DFT (r2SCAN) gives Al$_2$BeLiSb$_3$ in P6$_3$ a computed band gap E$_g$ of 1.12 eV.
r2SCAN+rVV10 predicts that CCuNbO$_5$ in P4mm has a computed band gap E$_g$ of 0.32 eV.
hybrid DFT (HSE06) predicts that Ra2PtO2 in I4/mmm has a computed band gap E$_g$ of 1.87 eV.
DFT (r2SCAN) gives Sn2C in C2/m a computed band gap E$_g$ of 0.00 eV.
hybrid DFT (HSE06) predicts that As$_2$GeSn in I$\bar{4}$2d has a computed band gap E$_g$ of 0.00 eV.
hybrid DFT (HSE06) predicts that H$_3$NaSSe in C2/m has a computed band gap E$_g$ of 4.07 eV.
r2SCAN+rVV10 predicts that WSi2O7 in P21 has a computed band gap E$_g$ of 3.29 eV.
DFT (r2SCAN) gives Sr5CoP4 in C2/m a computed band gap E$_g$ of 0.57 eV.
r2SCAN+rVV10 gives tetragonal indium sulfide (ISPIN = 1) a computed band gap E$_g$ of 1.45 eV. Experiment gives In2S3 (β, I41/amd) a band gap of 2.0 eV.
DFT-PBEsol predicts that La9Co2Bi9 in I4/mmm has a computed band gap E$_g$ of 0.00 eV.
DFT (r2SCAN) predicts that Be$_4$CCaN$_2$ in P4/mmm has a computed band gap E$_g$ of 1.62 eV.
hybrid DFT (HSE06) gives TiNF (titanium nitride fluoride) in P3m1 a computed band gap E$_g$ of 4.21 eV.
DFT (r2SCAN) gives PdRhZn$_2$ in Fm$\bar{3}$m a computed band gap E$_g$ of 0.00 eV.
DFT (r2SCAN) gives CoZn in P-6m2 a computed band gap E$_g$ of 0.00 eV.
hybrid DFT (HSE06) predicts that Cu$_2$IrRe$_2$RhS$_8$ in P$\bar{1}$ has a computed band gap E$_g$ of 1.40 eV.
r2SCAN+rVV10 gives Cu$_5$GaO$_3$S in P2$_1$/c a computed band gap E$_g$ of 0.51 eV.
hybrid DFT (HSE06) gives Ag2BiIO6 in P-1 a computed band gap E$_g$ of 1.98 eV.
r2SCAN+rVV10 predicts that AlC$_3$N$_5$ in P2$_1$2$_1$2$_1$ has a computed band gap E$_g$ of 1.76 eV.
DFT (r2SCAN) predicts that Al$_2$S$_5$SrZn in Pna2$_1$ has a computed band gap E$_g$ of 3.85 eV.
r2SCAN+rVV10 gives MoF$_6$·H$_2$O in Cm a computed band gap E$_g$ of 3.48 eV.
hybrid DFT (HSE06) predicts that SnO (tin monoxide) in Pmn2$_1$ has a computed band gap E$_g$ of 2.08 eV. In experiments on SnO (P4/nmm), the band gap is 0.7 eV.
DD-r2SCANH with spin-orbit coupling gives KTlBr4 in I41/a a computed band gap E$_g$ of 3.76 eV.
DFT (LDA) predicts that C$_9$Cr$_5$NaSe$_8$ in C2/m has a computed band gap E$_g$ of 0.00 eV.
r2SCAN+rVV10 gives V3Tc3MnRu in R-3m a computed band gap E$_g$ of 0.00 eV.